Calculated properties

## orthorhombic MnCo5Tl6 in Cmmm, #65, biaxially strained by +2% in the (001) plane, cell otherwise fixed
DFT-PBEsol results
magnetization M: 0.7 μB per atom

## orthorhombic DyPdAl2 in Cmcm, #63
DFT-PBEsol results
magnetization M: 1.2 μB per atom

## monoclinic Co2Cu5Ni5 in C2/m, #12, biaxially strained by +1.5% in the (001) plane, cell otherwise fixed
DFT-HSE06 results
magnetization M: 0.7 μB per atom

## orthorhombic Ba2Co3O5 in Immm, #71
OFR2 results
magnetization M: 0.7 μB per atom

## rhombohedral Co5Cu3 in R-3m, #166, +2.25% equibiaxial strain in (0001)
BEEF-vdW results
magnetization M: 1.0 μB per atom

## Cd3Y4Fe2 in P2/m, on the lattice of Mg3Y4Fe2
DFT-HSE06 results
magnetization M: 0.5 μB per atom

## cubic NbFe4Rh in F-43m, #216, parallel spin alignment
DFT-PBEsol results
magnetization M: 1.0 μB per atom

## cubic Co7In in Fm-3m, #225
MN15-L results
magnetization M: 1.6 μB per atom

## monoclinic PdCrTe4 in P2/m, #10
DFT-HSE06 results
magnetization M: 0.5 μB per atom

## cubic MoNi7 in Fm-3m, #225, biaxially strained by -4.5% in the (001) plane, cell otherwise fixed
DFT-PBEsol results
magnetization M: 0.0 μB per atom

## orthorhombic Ta2Mn3Al in Cmmm, #65
DFT-PBEsol results
magnetization M: 0.3 μB per atom

## monoclinic LiCe2RuO6 in C2/m, #12
BLYP+SOC results
magnetization M: 0.1 μB per atom

## tetragonal URuGa5 in P4/mmm, #123, uniaxially strained by +2.4% along [001]
SOGGA results
magnetization M: 0.0 μB per atom

## cubic W2MoNi in Fm-3m, #225, lattice parameters set to Ti2MoNi values
DFT (LDA) results
magnetization M: 0.0 μB per atom

## VMnFeGa in F-43m, +3.6% uniaxial strain along [111]
MS-B86bl results
remark: doubtful
magnetization M: 0.2 μB per atom
experiment: unstrained VMnFeGa (alloy, disordered L2_1-type Heusler, Fe/Mn mixed 50:50, Fm-3m): saturation moment per atom 0.23 μB (5 K, isothermal magnetization)

## monoclinic Ti2ZrMoS8 in P2/m, #10
TM results
magnetization M: 0.1 μB per atom

## CrFe3Se4 in P-43m
optB88-vdW results
magnetization M: 1.0 μB per atom

## Ta5VCo10 in Immm, -1.5% biaxial strain in the (001) plane
DFT-HSE06 results
magnetization M: 0.5 μB per atom

## cubic Rb2TlRuF6 in Fm-3m, #225
DFT-PBEsol results
magnetization M: 0.1 μB per atom

## cubic WRu in Pm-3m, #221, lattice parameters set to TiRu values
DFT (LDA) results
magnetization M: 0.0 μB per atom

## tetragonal TmMn2Ge2 in I4/mmm, #139
PBEsol+U+SOC results
magnetization M: 1.1 μB per atom

## trigonal InSnCrCl6 in P3, #143, shear strain of +3% between the [1-100] and [11-20] directions
r²SCAN+rVV10 results
magnetization M: 0.3 μB per atom

## cubic ErZrCo2 in Fm-3m, #225, biaxially strained by +3% in the (110) plane, cell otherwise fixed
HISS results
magnetization M: 1.1 μB per atom

## NaCrSe2 in P-3m1, at 4.5 GPa
optPBE-vdW results
magnetization M: 0.8 μB per atom
experiment: NaCrSe2 (R-3m) at ambient pressure: saturation moment per atom 0.75 μB (single crystal, in a saturating field, 2 K, SQUID magnetometry)